Within GGA-PBEsol, Sr2AuO2Cl [R-3m, No. 166] is found to have a calculated band gap of 2.54 eV.
Nb3HfCN3 [I4mm, No. 107] was studied in HSE06 hybrid DFT, where its calculated band gap equals 0.00 eV.
Within HSE06 hybrid DFT, intermetallic LaRh2Zn4 [I4/mmm, No. 139] is found to have a calculated band gap of 0.00 eV.
Within r2SCAN meta-GGA, the barium copper oxide BaCu2O2 [I4_1/amd, No. 141] (external pressure of 3 GPa) is found to have a calculated band gap of 1.69 eV.
the scandium zinc oxide Sc2ZnO4 [R3m, No. 160] (external pressure of 12 GPa) was studied in RS-DDH, where its calculated band gap equals 5.17 eV.
PNO [P3_2, No. 145] was studied in DD-RSH-CAM, where its calculated band gap equals 8.96 eV.
Within GGA-PBEsol, CuInNO [Pmc2_1, No. 26] is found to have a calculated band gap of 0.00 eV.
Within HSE06 hybrid DFT, Sr2AsI [R-3m, No. 166] is found to have a calculated band gap of 2.21 eV.
KBO2 [C2/m, No. 12] was studied in DD-PBE0, where its calculated band gap equals 9.33 eV.
Within GGA-PBEsol, the sodium copper arsenide Na2CuAs [Cmcm, No. 63] is found to have a calculated band gap of 0.56 eV.
the zirconium selenide ZrSe3 [P2_1/m, No. 11] was studied in r²SCAN+D3(BJ), where its calculated band gap equals 0.62 eV. Measurements on it find an optical gap of 1.25 eV (ZrSe3 type).
ordered W1.5Mo0.5Ru [Cmmm, No. 65] (in the Nb3MoRu2 lattice) was studied in r²SCAN+SOC, where its calculated band gap equals 0.00 eV.
Within HSE06 hybrid DFT, beta-HfMo2O8 is found to have a calculated band gap of 4.38 eV.
Within HISS+SOC, AgZnInS3 [Cm] (on the lattice of AgCdInS3) is found to have a calculated band gap of 1.93 eV.
Within optB86b-vdW, α-Ti (under biaxial strain of +1% in the (10-10) plane) is found to have a calculated band gap of 0.00 eV. Experimentally, unstrained Ti (P63/mmc) has a band gap of 0 eV (a metal, no gap).
Within r²SCAN+rVV10, the chromium selenide CrSe2 [R-3m, No. 166] is found to have a calculated band gap of 0.00 eV. In the lab, CrSe2 (1H (trigonal prismatic) monolayer, P63/mmc) shows a band gap of 0.75 eV (monolayer, film, nanostructure, scanning tunneling spectroscopy).
intermetallic SrNiSn3 [Fmm2, No. 42] was studied in r2SCAN meta-GGA, where its calculated band gap equals 0.00 eV. Measurements on SrNiSn3 (I4mm) find a band gap of 0 eV (a metal, no gap).
MgZnO2 [R3m] was studied in DD-RSH-CAM, where its calculated band gap equals 5.01 eV. Experiment gives Mg0.5Zn0.5O (alloy) a band gap of 4.5 eV (film, metastable solid solution).
fluorite-type CoSi2 [Fm-3m, No. 225] (under biaxial strain of +3% in the (110) plane) was studied in r2SCAN meta-GGA, where its calculated band gap equals 0.00 eV.
the gallium aluminum telluride Ga2AlTe3 [C2/m, No. 12] (-1.2% uniaxial deformation along [010]) was studied in r²SCAN+D3(BJ), where its calculated band gap equals 1.65 eV.
Within GGA-PBEsol, Rb2NaInF6 [I4/m] (+2.4% biaxial strain in the (110) plane) is found to have a calculated band gap of 5.34 eV.
intermetallic Ru3Al5 [P-6m2, No. 187] was studied in rSCAN, where its calculated band gap equals 0.00 eV.
intermetallic ZrRhNiCu [Pmmm, No. 47] (+3% uniaxial deformation along [001]) was studied in GGA-PBEsol, where its calculated band gap equals 0.00 eV.
ScTiP2 [R-3m] (at 15 GPa) was studied in HSE06 hybrid DFT, where its calculated band gap equals 0.00 eV.
Ni2CuSi [I4/mmm] was studied in LDA (VWN), where its calculated band gap equals 0.00 eV.
Within HSE06 hybrid DFT, rhombohedral KNbO3 [R3m] is found to have a calculated band gap of 3.69 eV.
Within WC, AuCrS2 [R-3m] (-1% biaxial strain in the (10-10) plane) is found to have a calculated band gap of 0.67 eV.
Within HSE06 hybrid DFT, Mg4ZnSe5 [I-4m2] is found to have a calculated band gap of 3.28 eV.
Within PBEsol+SOC, intermetallic TiPd3Au2 [Cmmm, No. 65] is found to have a calculated band gap of 0.00 eV.
Within TASK, Fe3Co4Ge [P4/mmm] (at 8 GPa) is found to have a calculated band gap of 0.00 eV.
intermetallic Ta2Nb2Pt [Cm, No. 8] (+3.6% axial strain along [010] at fixed cross-section) was studied in HSE06 hybrid DFT, where its calculated band gap equals 0.00 eV.
Within HISS, TaMoAsP [Imm2, No. 44] is found to have a calculated band gap of 0.00 eV.